DFT results

LDA gives Ge2SbGaTe5 [P3m1] (+1.6% biaxial strain in the (0001) plane, other dimensions held) a DOS within ~0.2 eV of EF of 0.270 states/eV per atom.
r2SCAN predicts that Pb4SnSe5 [No. 139] has a calculated direct band gap of 0.355 eV.
PET-MAD-S 1.6 (machine-learned potential) predicts that TiNbGe4 [No. 22] (remark: without LO-TO splitting) has a highest Γ-point phonon frequency of 285 cm⁻¹.
WC gives HfWTi2Si4 [Pm] a DOS within ~0.2 eV of EF of 0.548 states/eV per atom.
PBEsol gives Sn2InAl3O8 [No. 8] a me* of 0.33 mₑ.
PET-OMat-S (machine-learned potential) predicts that MgHg2N2 [No. 140] has a minimum optical phonon frequency ω_min at the Γ point (imaginary modes negative) of -173.9 cm⁻¹.
PBE+D3(BJ)-ATM predicts that ordered In0.25Sc0.75N [No. 187] (applied [11-20]–[0001] shear of +1.5%) has a me* of 0.26 mₑ.
WC predicts that orthorhombic MgSiN2 [Pna21] (+3% biaxial strain in the (010) plane, other dimensions held) has a calculated Eg of 3.51 eV. Experiment gives unstrained MgSiN2 (wurtzite-type superstructure, orthorhombic, Pna21) a band gap of 5.6 eV (powder, X-ray absorption and emission spectroscopy).
PBE predicts that TiSi [Fm-3m] has an average volume per atom of 16.5 A^3/atom.
LDA gives In2GaP2Sb [No. 156] a bulk modulus of 65 GPa.
LDA gives Mg2SnSiN4 [No. 39] (remark: doubtful: the cell isn't fully relaxed) a calculated Eg of 1.80 eV.
PBEsol gives Co2PdSi6 [No. 164] a ΔHf of -0.50 eV/atom.
optB88-vdW predicts that zinc-blende FeN [F-43m] (+0.8% uniaxial strain along [110]) has a DOS within ~0.2 eV of EF of 0.622 states/eV per atom, an avg. Fermi velocity vF of 3.748 10⁵ m/s, a strain energy Es of 0.441 meV atom⁻¹ and a stress along the uniaxial loading direction (positive for tension) of 1.864 GPa.
rev-vdW-DF2 predicts that HfSSe [No. 10] (biaxial ε∥ = -1.5%, (100) plane) (remark: without LO-TO splitting) has a highest Γ-point phonon frequency of 314 cm⁻¹.
rVV10 gives TiNb3O8 [No. 10] a ΔHf of -2.86 eV/atom.
PBEsol gives a sheet of MgFeClBr3 (+2% uniaxial strain in its plane, at right angles to a shortest lattice vector) a DOS within ~0.2 eV of EF of 0.658 states/eV per atom, a spin polarization around the Fermi energy of -100 %, a largest single-site spin moment (m_max) of 3.459 μB, a strain energy Es of 1.548 meV atom⁻¹ and a σ2D (uniaxial, tensile positive) of 0.685 N/m.